{"formula": "S4 Se6 Sn4 Ti1", "sg": "P3m1", "case": "+2.25% biaxial strain in the (0001) plane", "xc": "LDA", "elastic strain energy [meV atom⁻¹]": 8.692, "⟨σ∥⟩ (tension positive) [GPa]": 2.588}
{"formula": "Zr6WPt", "sg": "I4/mmm", "case": "at 1.5 GPa", "xc": "EAM (force field)", "remark": "doubtful: it relaxed to a cell whose proportions differ from the given one's by over 8%; without LO-TO splitting", "highest Γ-point phonon frequency [cm-1]": 208}
{"formula": "N5 Ta4 W1", "sg": "P-6m2", "xc": "r2SCAN+SOC", "near-Fermi-level density of states (DOS, window half-width ≈ 0.2 eV) [states/eV per atom]": 0.218}
{"formula": "beta′-molybdenum trioxide", "sg": "P2_1/c", "xc": "HISS", "remark": "doubtful", "computed minimum direct energy gap [eV]": 3.328, "measured": "MoO3 (orthorhombic alpha-MoO3, Pnma): smallest direct gap = 3.2 eV (nanostructure, diffuse reflectance spectroscopy)"}
{"formula": "B4 Cr1 V1", "sg": "Pmmm", "xc": "MACE-MPA-0 (machine-learned potential)", "frequency of the highest optical mode at Γ in the computed cell [cm-1]": 957.5, "mixing enthalpy with respect to P6/mmm VB2 and P6/mmm CrB2 [meV atom⁻¹]": -19.56}
{"formula": "Cd2 O3 Sr1", "sg": "P-3m1", "xc": "LDA", "atomic volume [Å³ per atom]": 14}
{"formula": "Bi1 Sb1 Sc2 Se4 Te2", "sg": "Cm", "xc": "r2SCAN+D3(BJ)", "remark": "doubtful", "effective mass of electrons [m_0]": 1.05}
{"formula": "Gd1 O2 Sc1", "sg": "R-3m", "case": "at 8 GPa", "xc": "r2SCAN50", "magnetic moment [μB/atom]": 1.8}
{"formula": "Ag1 Cd1 Li1 Se3 Si1 Te1", "sg": "P1", "xc": "optB88-vdW", "ΔEf [eV/atom]": -0.5}
{"formula": "cassiterite (tin dioxide)", "xc": "PBEsol", "remark": "without LO-TO splitting", "highest Γ-point phonon frequency [cm-1]": 733, "measured": "highest zone-centre phonon = 779.5 cm⁻¹ (rutile, powder, 80 K, Raman spectroscopy)"}
{"formula": "Mo2 S5 Te3 Ti2", "sg": "P3m1", "case": "+2.25% uniaxial strain along [1-100]", "xc": "r2SCAN+D3(BJ)", "avg. transverse strain εT [%]": -0.642}
{"formula": "Al2 Co3 Zr1", "sg": "P4/mmm", "xc": "PBEsol", "lowest q = 0 optical phonon frequency ν_opt (minus sign if imaginary) [cm-1]": 116.6}
{"formula": "Fr1 O4 Rb2 Ta1", "sg": "I-42m", "case": "+2% biaxial strain in the (001) plane, other dimensions held", "xc": "DD-PBE0", "computed minimum direct energy gap [eV]": 6.508}
{"formula": "Ce3 Li1 Na2 S6", "sg": "C2/m", "xc": "HSE03", "maximum local spin moment [Bohr magnetons]": 0.981}
{"formula": "Br1 F2 I1 Rb2", "sg": "Cmcm", "xc": "HSE06", "computed energy band gap [eV]": 3.1}
{"formula": "Al3 N2 P1", "sg": "P3m1", "xc": "SevenNet-0 (machine-learned potential)", "ΔEf [eV/atom]": -0.9}